Computed values

Compound, Space group, Case, experiment, Functional, Remark, Result
hexagonal WMoSe2Te2, "P-6m2, no. 187", -, -, r2SCAN+D3(BJ), -, calculated minimum direct band gap 0.780 eV
rhombohedral lanthanum indate, "R-3c, no. 167", +2% uniaxial strain along [0001], -, r2SCANh, -, calculated minimum direct band gap 4.480 eV
GeSi4C5, I-4m2, -2.4% uniaxial strain along [110], -, LDA, -, me* 0.29 m_e
cubic AlB3P4, "P-43m, no. 215", +1% uniaxial strain along [111], -, GFN1-xTB (tight binding), -, average volume per atom 14.4 Å³/atom
Sr2N, R-3m, on the lattice of Ca2N, -, PBE, -, D(E) averaged from about 0.2 eV below to about 0.2 eV above EF 0.361 states/eV per atom; ⟨vF⟩ 4.161 10⁵ m/s
rhombohedral RbLaS2, "R-3m, no. 166", +1.2% biaxial strain in the (10-10) plane, -, PBEsol, -, elastic strain energy 1.979 meV/atom; mean in-plane normal stress in the tension-positive convention 0.874 GPa
orthorhombic Hf2NiCu, "Amm2, no. 38", -, -, WC, -, calculated band gap 0.00 eV
trigonal lanthanum lutetium oxide, "P3m1, no. 156", -, -, r2SCAN, -, formation enthalpy -3.73 eV per atom
tetragonal NaLaRu2O6, "I-42m, no. 121", -, -, PBE, -, D(E) averaged from about 0.2 eV below to about 0.2 eV above EF 0.527 states/eV per atom; spin polarization near the Fermi level -34.37 %
B1 lithium chloride, -, -, "formation enthalpy -408.27 kJ/mol (powder, 298.15 K, solution calorimetry)", rev-vdW-DF2, -, formation enthalpy -2.01 eV per atom
hexagonal Co3NiCu3Zn, "P-6m2, no. 187", at 4 GPa, -, PBEsol, -, average volume per atom 10.9 Å³/atom
monoclinic Pd7Ga3, "C2/m, no. 12", "-3% biaxial strain in the (001) plane, other dimensions held", -, PBE, "doubtful: the average over energy may be far from the value at the Fermi level itself, and can even change the other way", D(E) averaged from about 0.2 eV below to about 0.2 eV above EF 0.284 states/eV per atom
hexagonal InSn, "P6_3/mmc, no. 194", +0.5% biaxial strain in the (11-20) plane, -, PBE+D3, doubtful, D(E) averaged from about 0.2 eV below to about 0.2 eV above EF 0.546 states/eV per atom; ⟨vF⟩ 10.89 10⁵ m/s
BaSrZr2O6, Pmm2, +2.4% uniaxial strain along [001], -, LDA, -, elastic strain energy 4.801 meV/atom; longitudinal stress in uniaxial tension (+) or compression (−) 4.300 GPa
SnSi7, P-43m, -, -, MACE-MPA-0 (machine-learned potential), -, estimated Vickers hardness (empirical correlation) 5.977 GPa; longitudinal wave speed cL in a polycrystal 6.746 km/s; transverse sound velocity vt of the polycrystalline aggregate 3.666 km/s; Debye temperature (elastic) 433.1 K
monoclinic NbSi5C5Sn, "Pm, no. 6", -, -, PBEsol, -, D(E) averaged from about 0.4 eV below to about 0.4 eV above EF 0.191 states/eV per atom
trigonal Sn2S3Se, "P3m1, no. 156", +0.75% biaxial strain in the (0001) plane, -, PET-OMAD-S+D3(BJ) (machine-learned potential), -, average volume per atom 21.9 Å³/atom
trigonal ScBN2, "P3m1, no. 156", -, -, r2SCAN, -, reciprocal of the direction-averaged inverse hole effective mass 1.192 m_e
rhombohedral ZnAlPS, "R3m, no. 160", -, -, LDA, -, average volume per atom 19.3 Å³/atom
monoclinic Pd2GeSi, "P2_1, no. 4", -, -, PBE, -, calculated band gap 0.00 eV
W2Se3Te, P3m1, at 8 GPa, -, GW (G0W0 from PBEsol), -, calculated band gap 0.81 eV
ZrTi3O8, P-4m2, +3% uniaxial strain along [001], -, PET-MAD-S 1.6 (machine-learned potential), -, average volume per atom 12.2 Å³/atom
VSiC2, P3m1, -, -, PET-OMat-S (machine-learned potential), -, C44 49.69 GPa; Poisson's ratio (Hill) 0.319; longitudinal wave speed cL in a polycrystal 8.911 km/s; transverse sound velocity vt of the polycrystalline aggregate 4.591 km/s; Debye temperature (elastic) 687.4 K
NiBiSbTe4, -, isolated sheet, -, PBE, -, average nearest-neighbour interatomic distance 2.897 Å; z_max − z_min of the atomic positions 10.50 Å; a 4.197 Å; average of the 6 shortest interatomic distances from the Ni site 2.758 Å
LaScO3, P3m1, at 6 GPa, LaScO3 (Pnma) at ambient pressure: band gap 6.0 eV (onset of optical conductivity), r2SCAN, -, calculated band gap 4.10 eV
tetragonal FePd3Ni3Al, "P-4m2, no. 115", -, -, EAM (force field), without LO-TO splitting, top zone-centre optical mode 293 cm-1
lead(II) bromide, -, isolated sheet, -, r2SCAN, -, reciprocal of the direction-averaged inverse hole effective mass 2.196 m_e; average in-plane Young's modulus of the sheet 15.60 N/m
tetragonal TiZn2Ge, "P4/mmm, no. 123", -, -, PBEsol, -, average volume per atom 14.5 Å³/atom
tetragonal VRh2Sn, "I4/mmm, no. 139", -0.5% biaxial strain in the (001) plane, -, r2SCAN, -, magnetic moment per atom 0.46 μ_B/atom
rhombohedral WNbCN, "R3m, no. 160", -, -, vdW-DF, -, formation enthalpy -0.46 eV per atom
trigonal In3GaTe2Se2, "P3m1, no. 156", -1% uniaxial strain along [1-100], -, PBE+D3(BJ), -, average volume per atom 30.6 Å³/atom
Mg3Se2S, Cmc21, +1% biaxial strain in the (010) plane, -, PBEsol, -, me* 0.21 m_e